Simulation summary

## α-PbO2-type SnO2 in Pbcn, ε_biax = +0.8% in the (001) plane
HSE06+BSE results
refractive index n at 589 nm with electron-hole interaction: 2.121
experimental value: unstrained SnO2 (P42/mnm): refractive index = 2 (mean index)

## InGa3BNP4 in Cm
DFT-HSE06 results
heat of formation: -0.25 eV atom⁻¹

## hexagonal AlCu in P6/mmm
DFT-PBEsol results
average volume per atom: 14.8 Å^3/atom
experimental value: AlCu (C2/m): volume = 14.03 Å³/atom (diffraction)

## trigonal GaSnSe3 in P-31m
r2SCAN+rVV10 results
remark: doubtful: it includes the strain energy of another functional's geometry
heat of formation: -0.37 eV atom⁻¹

## rhombohedral Cd2AuZn3 in R-3m
DFT (LDA) results
density of states within about 0.2 eV of the Fermi energy: 0.238 states/eV per atom

## trigonal V2SiMoC4 in P3m1
PET-OMat-S (machine-learned potential) results
bulk modulus B: 202 GPa

## orthorhombic Co3Al2Ge2 in Immm, ε_biax = -0.5% in the (100) plane
CHGNet 0.3.0 (machine-learned potential) results
strain energy: 0.371 meV/atom
direction-averaged in-plane stress σip (positive for tension): -0.950 GPa

## hexagonal TaNb5N6 in P-62m
DFT-HSE06 results
average volume per atom: 10.5 Å^3/atom

## In3GaP3As in Amm2, +3% biaxial strain in the (001) plane, other dimensions held
DFT (LDA) results
remark: doubtful: the gap is so narrow that the bands may be crossed or inverted
calculated Eg (direct): 0.068 eV

## tetragonal Sc2FeAuC in P4/mmm, at 4 GPa
PET-OMat-S (machine-learned potential) results
wavenumber of the lowest-lying optical phonon at the Brillouin zone centre (negative if imaginary): 71.93 cm-1

## orthorhombic PbMgSnTe3 in Imm2
AM05 results
heat of formation: -0.48 eV atom⁻¹

## triclinic SiAsS in P-1, uniaxially strained by +2.4% along [100]
HSE06+D3 results
calculated electronic band gap: 1.90 eV

## BaYCuS3 in Cmcm, +1.12% shear strain between [001] and [010]
DFT-HSE06 results
calculated Eg (direct): 2.406 eV
strain energy: 0.083 meV/atom
τ: 0.105 GPa

## Hf2TiSnC4 in P3m1
DFT-PBEsol results
remark: without LO-TO splitting
highest Γ-point phonon frequency: 737 cm-1

## monoclinic InGaSe2 in P21/m
DFT-PBEsol results
remark: doubtful: it relaxed to a cell whose proportions differ from the given one's by over 8%
heat of formation: -0.40 eV atom⁻¹

## rhombohedral MnHfBr6 in R-3
DFT-r2SCAN results
net magnetic moment μ: 0.62 Bohr magnetons per atom